Q: What does GGA-PBEsol give for cubic BaF2 (space group Fm-3m) (at 8 GPa)?
A: The cell volume per atom is 17.4 A^3/atom.
Experiment gives BaF2 (Fm-3m) at ambient pressure a volume of 19.86 Å³/atom (diffraction).

Task: estimate the PET-OMat-S (machine-learned potential) result for Cu (+3% strain applied along the [111] axis).
Answer: cell volume per atom 12.0 A^3/atom
When unstrained Cu (Fm-3m) is measured, the volume is 11.58 Å³/atom (diffraction).

Q: What does DFT-LDA give for delafossite CuGaO2 (space group R-3m) (-1% biaxial strain in the (0001) plane)?
A: The cell volume per atom is 10.4 A^3/atom.
Experimentally, unstrained CuGaO2 (R-3m) has a volume of 11.32 Å³/atom (diffraction).

Q: What does r2SCAN meta-GGA give for half-Heusler ScAuSn (space group F$\bar{4}$3m, no. 216) (0.5 GPa)?
A: The cell volume per atom is 22.4 A^3/atom.
As measured, ScAuSn (F-43m) at ambient pressure has a volume of 22.04 Å³/atom (diffraction).

Task: estimate the GGA-PBE result for zinc-blende CdS (space group F$\bar{4}$3m, no. 216).
Answer: cell volume per atom 26.1 A^3/atom
In the lab, CdS (F-43m) shows a volume of 24.81 Å³/atom (diffraction).

Task: estimate the revPBE result for antifluorite Li$_2$S.
Answer: cell volume per atom 16.4 A^3/atom
Measurements on it find a volume of 15.62 Å³/atom (diffraction).

Task: estimate the PET-MAD-S 1.6 (machine-learned potential) result for tetragonal K$_2$MgF$_4$ (space group I4/mmm, no. 139).
Answer: cell volume per atom 14.7 A^3/atom

Q: What does GGA-PBE give for KRhO2 (space group R-3m)?
A: The cell volume per atom is 13.0 A^3/atom.

Q: What does LAK give for MgO (1.5 GPa)?
A: The cell volume per atom is 9.2 A^3/atom.
Experiment gives MgO (Fm-3m) at ambient pressure a volume of 9.35 Å³/atom (300 K, diffraction).

Q: What does Stillinger-Weber (force field) give for CdTe?
A: The cell volume per atom is 34.4 A^3/atom.
Experimentally, it has a volume of 34.01 Å³/atom (diffraction).

Q: What does GGA-PBEsol give for tetragonal ordered Ga$_{0.75}$Al$_{0.25}$P (space group P$\bar{4}$m2, no. 115)?
A: The cell volume per atom is 20.2 A^3/atom.

Q: What does DFT-LDA give for rhombohedral NaTlO$_2$ (space group R$\bar{3}$m, no. 166)?
A: The cell volume per atom is 12.9 A^3/atom.

Q: What does r2SCAN meta-GGA give for rhombohedral NaNGeO (space group R3m, no. 160)?
A: The cell volume per atom is 17.4 A^3/atom.

Q: What does PBE+D3 give for sphalerite-type CdSe (4.5 GPa)?
A: The cell volume per atom is 26.8 A^3/atom.
Measurements on CdSe (P63mc) at ambient pressure find a volume of 28.05 Å³/atom (diffraction).

Q: What does r2SCAN meta-GGA give for Au (8 GPa)?
A: The cell volume per atom is 16.8 A^3/atom.
As measured, Au (Fm-3m) at ambient pressure has a volume of 16.88 Å³/atom (293 K, diffraction).

Q: What does PET-OMat-S (machine-learned potential) give for CsCl-type NiAl?
A: The cell volume per atom is 12.0 A^3/atom.
In the lab, it shows a volume of 11.96 Å³/atom (diffraction).